Simulation summary

AuLi₂Sb (F4̄3m, No. 216) | PBE+D3(BJ) | atomic volume 16.9 Å3/atom [measured: volume = 16.71 Å³/atom (diffraction)]
zirconium disulfide (Pca2₁, No. 29), uniaxially strained by +1.5% along [100], zero transverse strain | PET-OMAD-S (machine-learned potential) | strain energy Es 2.421 meV atom⁻¹ | uniaxial normal stress (compression negative) 2.636 GPa
Sr2SbNbO6 (Pmm2) | SevenNet-0 (machine-learned potential) | enthalpy of formation -2.39 eV per atom
ordered MgSn₀.₅Si₀.₅N₂ (I4̄, No. 82), +1.5% (100) biaxial strain | PBEsol | electron effective mass m* 0.25 mₑ